First-principles data

We ran DFT (r2SCAN) on SmPd2Ga2 (space group I4/mmm) and found that its crystallographic density Dx is 8.97 g/cm³, its energy above the convex hull of competing phases is 26 meV per atom and its D(EF) is 0.67 per eV per atom.
In experiments on SrIn2O4 (Pnma), the volume is 13.10 Å³/atom (diffraction). We ran first-order quasi-harmonic phonons in HSE06 (with r2SCAN's k-mesh correction) on calcium ferrite-type SrIn2O4 and found that its HSE06 volume at room temperature including vibrational effects is 13.39 Å³ per atom, its degree of cancellation of the positive part of the thermal expansion by negative-γ phonon modes at room temperature with the HSE06 hybrid functional is 0.00 %, its HSE06 axial thermal expansivity along a at room temperature is 12.7 ×10⁻⁶ K⁻¹, its thermal expansion coefficient along the b axis at room temperature (HSE06) is 8.4 ×10⁻⁶ K⁻¹, its c-axis CTE (HSE06, 300 K) is 7.8 ×10⁻⁶ K⁻¹ and its minimum linear thermal expansion coefficient over all directions at room temperature (HSE06) is 7.8 ×10⁻⁶ K⁻¹.
When a cubic BaCd(221) slab (space group Pm-3m) is calculated with r2SCAN+rVV10, the electron work function is 2.48 eV.
We ran r2SCAN, for the best-conducting or the mean polarisation on Ti3GeC2 (space group P63/mmc) (remark: above a zero of ε1 at 0.81 eV that is too damped to count) and found that its lowest plasmon energy (best-conducting or mean polarization) is 18.09 eV.
When orthorhombic BaBiO(BO3) (space group Pnma) is calculated with hybrid DFT (HSE06), the calculated lowest direct bandgap is 5.23 eV, the calculated band gap including spin-orbit coupling is 4.81 eV, the crystallographic density Dx is 6.38 g/cm³ and the energy above the convex hull of competing phases is -14 meV per atom.
We ran DFT (r2SCAN) on hexagonal Hf3C2S (space group P6_3/mmc) and found that its shear modulus of elasticity is 145 GPa and its Young's modulus is 349 GPa.
We ran DFT (r2SCAN) on a tetragonal Th2Tl3(121) slab (space group P4/m) and found that its surface energy is 0.88 J/m².
We ran DFT (r2SCAN) on monoclinic Ti8C2N3 (space group C2/m) and found that its magnetic moment is 0.00 μ_B/atom.
We ran linear response in r2SCAN on monoclinic Zr2Ti2C3 (space group C2/m) and found that its electron-phonon coupling constant λ is 0.28.
Measurements on SF6 (phase not stated) find a density of 2.863 g/cm³ (77.95 K). We ran rev-vdW-DF2 on bcc SF6 (space group Im-3m) and found that its crystallographic density Dx is 2.40 g/cm³ and its energy above the convex hull of competing phases is 6 meV per atom.
We ran DFT (PBEsol) on Li2Ni2Si (space group R-3m) and found that its atomic volume is 11.0 Å³ per atom.
When hexagonal ordered Ba0.25Sr0.75MnO3 (space group P-6m2) is calculated with r2SCAN+U, the enthalpy of formation is -2.53 eV/atom.
We ran hybrid DFT (HSE06) on trigonal TlTaTeO6 (space group P312) and found that its lattice contribution to the a-axis thermal conductivity at room temperature (HSE06 + BTE) is 3.55 W/m-K, its BTE-calculated LTC along the b axis at room temperature using HSE06 is 3.55 W/m-K, its HSE06 κph(300 K) along the crystallographic c axis from the Peierls–Boltzmann equation is 0.38 W/m-K, its Λ50 at room temperature (phonon BTE, HSE06) is 11.0 nm, its HSE06-BTE average κ_lat at room temperature with no isotope scattering is 2.50 W/m-K and its fraction of the scattering of heat-carrying phonons arising from four-phonon (4ph) processes in an HSE06 Boltzmann transport calculation at room temperature is 18.1 %.
When cubic Cs2SiH6 (space group Fm-3m) is calculated with G0W0@r2SCAN, the fast impact-ionisation onset E_onset (electrons, G0W0) is 8.94 eV, the one-shot GW band gap adopted for the impact-ionization rate calculation is 4.86 eV, the G0W0 onset energy for rapid impact ionization by hot holes is 8.2 eV and the G0W0 electron lifetime at 15 eV above the CBM is 1.85 fs.
We ran DFT (r2SCAN) on tetragonal ordered TiGa0.5Al0.5 (space group P4/mmm) and found that its magnetic moment is 0.00 μ_B/atom.
We ran DFT (r2SCAN) on AgCd3InS5 (space group P1) and found that its lattice contribution to the thermal conductivity along a at room temperature (Boltzmann transport, r2SCAN functional) is 2.58 W/m-K, its component of the lattice thermal conductivity tensor along b at room temperature (DFT-r2SCAN, BTE) is 2.21 W/m-K, its c-axis lattice thermal conductivity at room temperature from the Boltzmann transport equation with r2SCAN is 2.21 W/m-K, its thermal-conductivity-weighted median phonon mean free path at room temperature from r2SCAN BTE calculations is 89.1 nm, its κL (avg., isotopically pure, 300 K, r2SCAN-BTE) is 2.35 W/m-K and its relative weight of four-phonon processes in the scattering of heat-conducting phonons at room temperature (r2SCAN Boltzmann transport) is 28.2 %.